DFT results

Measurements on Nb (Im-3m) find a volume of 18.07 Å³/atom (diffraction). We ran GFN1-xTB (tight binding) on omega-Nb (P6/mmm, No. 191) and found that its volume per atom is 20 A^3/atom.
When Pt3Mn (Pm-3m) is measured, the volume is 14.80 Å³/atom (diffraction). When L12 Pt₃Mn (Pm3̄m, No. 221) (spins alternating (111) planes) is calculated with DFT-PBE, the volume per atom is 15 A^3/atom.
We ran DFT-r2SCAN on CuAl3 (Pm-3m) and found that its volume per atom is 15 A^3/atom.
We ran DFT-PBE on tetragonal Cr₅B₂Si (I4/mcm, No. 140) and found that its volume per atom is 10 A^3/atom.
When Mo3ReS5Se3 (P3m1) (-1.6% biaxial strain in the (0001) plane) is calculated with PBE+D3(BJ), the volume per atom is 18 A^3/atom.
We ran DFT-r2SCAN on monoclinic TiTa₅Ru₆ (P2/m, No. 10) (at 6 GPa) and found that its volume per atom is 15 A^3/atom.
As measured, unstrained LuH2 (Fm-3m) has a volume of 10.62 Å³/atom (diffraction). When fluorite-type LuH2 (Fm-3m) (+1% biaxial strain in the (111) plane) is calculated with CHGNet 0.3.0 (machine-learned potential), the volume per atom is 11 A^3/atom.
Measurements on FeTe (P63/mmc) find a volume of 17.67 Å³/atom (diffraction). When hexagonal FeTe is calculated with PET-OMat-S (machine-learned potential), the volume per atom is 19 A^3/atom.
When cubic Ba₂ZnSeO₆ (Fm3̄m, No. 225) is calculated with DFT-PBE, the volume per atom is 13 A^3/atom.
When tetragonal WTeO₆ (P4/mmm, No. 123) is calculated with SevenNet-0 (machine-learned potential), the volume per atom is 14 A^3/atom.
When hexagonal MgCo₂ (P6₃/mmc, No. 194) (no spin) is calculated with DFT (LDA), the volume per atom is 12 A^3/atom.
When rhombohedral ordered Sc₀.₅In₀.₅N (R3̄m, No. 166) (+0.8% biaxial strain in the (0001) plane) is calculated with DFT-PBEsol, the volume per atom is 12 A^3/atom.